formula & symmetry & case & method & remark & result & experiment \\
\hline
W3Re & Immm, orthorhombic & [010] axis strained uniaxially by -1.6% & GGA-PBEsol & - & electronic DOS in a window of about ±0.2 eV centered on the Fermi energy 0.630 states/eV per atom; ⟨v_F⟩ 6.330 10⁵ m/s; total energy per atom referenced to zero strain 5.170 meV per atom; uniaxial tensile stress (negative in compression) -6.509 GPa & - \\
Fe2PtCo & Pmmm, orthorhombic & - & GGA-PBEsol & - & ρ_calc 12.49 g/cc; mean nearest-neighbour distance 2.498 Å; lattice parameter a 2.630 Å; b-axis length 3.533 Å; lattice parameter c 5.234 Å; average distance from the Co site to its 12 nearest neighbors 2.552 Å & - \\
rock salt indium mononitride & Fm-3m, cubic & keeping the ScN lattice & GGA-PBEsol & - & isotropic shear modulus μ (Hill approximation) 145.0 GPa; Young's modulus (Voigt–Reuss–Hill average) 374.8 GPa; elastic stiffness coefficient c11 508.8 GPa; elastic stiffness coefficient c12 196.3 GPa; elastic stiffness coefficient c44 138.0 GPa & - \\
SnGeSb2Te5 & Cm & +1% biaxial strain in the (010) plane & HSE & - & computed VBM–CBM gap 0.00 eV & - \\
K3TaO8 & I-42m & - & PBE0@PBE & - & computed minimum direct band gap 6.484 eV & - \\
SrAu5 & P6/mmm, hexagonal & - & GGA-PBEsol & - & total DOS at the Fermi energy 0.344 states/eV per atom & - \\
Ga2Al2P3As & Cm & +1.5% uniaxial strain along [001], other dimensions held & GFN1-xTB (tight binding) & - & total energy per atom referenced to zero strain 1.815 meV per atom; uniaxial tensile stress (negative in compression) 1.714 GPa & - \\
C15 HfNi2 & Fd-3m & - & GGA-PBEsol & - & volume per atom 13.3 Å^3/atom & volume 13.72 Å³/atom (diffraction) \\
HfZr2GeO8 & Amm2, orthorhombic & - & r²SCAN & - & ΔE_f -3.12 eV/atom & - \\
β-trisilicon tetranitride & - & [11-20] axis strained uniaxially by +1.5% & GGA-PBE & - & computed minimum direct band gap 4.475 eV & unstrained Si3N4 (cubic spinel, Fd-3m): band gap 4.8 eV (powder, soft X-ray absorption and emission spectroscopy) \\
IrMn & P4/mmm, tetragonal & - & SevenNet-0 (machine-learned potential) & not the ground state & elastic stiffness coefficient c44 98.24 GPa; Poisson's ratio ν_H in the Hill approximation 0.328; speed of sound (longitudinal, polycrystalline) 4.537 km s⁻¹; transverse elastic wave velocity in the polycrystal 2.295 km s⁻¹; Debye temperature from elastic constants 325.9 K & - \\
TaNb5As2P4 & Imm2, orthorhombic & - & SevenNet-l3i5 (machine-learned potential) & - & volume per atom 16.8 Å^3/atom & - \\
ordered Bi2Se0.5S0.5 & P3m1, trigonal & - & rev-vdW-DF2 & - & lattice parameter a 4.172 Å; lattice parameter c 24.02 Å; ρ_calc 8.685 g/cc; mean nearest-neighbour distance 3.004 Å & - \\
SiGe & Imm2 & +0.8% uniaxial strain along [100] & PW91 & - & effective mass of electrons 0.27 m_e & - \\
MgHf2O5 & Cmcm, orthorhombic & [010] axis strained uniaxially by -2.4% & r²SCAN & - & d_max from Hf to its first coordination shell 2.217 Å; mean transverse normal strain 0.739 % & - \\
AuBe & R-3m, rhombohedral & - & GGA-PBE & - & volume per atom 13.5 Å^3/atom & AuBe (P213): volume 12.71 Å³/atom (diffraction) \\
Sc2PdIn & F-43m & - & WC & - & computed VBM–CBM gap 0.00 eV & - \\
ordered SnSe1.25Te0.75 & Cm, monoclinic & - & PBE+D3(BJ) & - & average distance from the Sn site to its 6 nearest neighbors 2.989 Å & - \\
cubic strontium titanium trioxide & Pm-3m, cubic & [111] axis strained uniaxially by -1.5% & r²SCAN & - & volume per atom 11.9 Å^3/atom & unstrained SrTiO3 (Pm-3m): volume 11.91 Å³/atom (diffraction) \\
GeBi2Sb2Te7 & P3m1, trigonal & (0001) in-plane biaxial strain of +1.5% & HSE06@PBE & doubtful: the step to a band edge, which was taken from another method's bands, may not hold here & computed minimum direct band gap 0.368 eV & - \\
TaTiRu2 & P4/mmm, tetragonal & shear strain of +4.5% between the [110] and [001] directions & GGA-PBEsol & - & ⟨v_F⟩ 3.391 10⁵ m/s; total energy per atom referenced to zero strain 8.889 meV per atom; stress in shear 4.345 GPa & - \\
WS2 (tungsten(IV) sulfide) & - & sheet, biaxially strained in plane by +2% & GGA-PBEsol & - & E_vac − E_VBM 5.70 eV & - \\
LaYAl2O6 & I-42m, tetragonal & (001) in-plane biaxial strain of -1% & HSE06@PBE & - & computed VBM–CBM gap 5.35 eV & - \\
Cu2ZnSnSe4 & I-42m & on the lattice of Cu2CdSnSe4 & PBE+D3(BJ) & - & computed VBM–CBM gap 0.00 eV & unstrained Cu2ZnSnSe4 (I-4): band gap 1.05 eV (single crystal, electrolyte electroreflectance) \\